DFT results

[rigid-ion Morse (force field)] cubic silica (SiO2) (Fd-3m): volume per atom = 17.0 Å³/atom [experiment: volume = 15.04 Å³/atom (diffraction)]
[DFT-PBEsol] hexagonal molybdenum mononitride (MoN) (P63/mmc): volume per atom = 9.8 Å³/atom [experiment: MoN (P63mc): volume = 10.01 Å³/atom (diffraction)]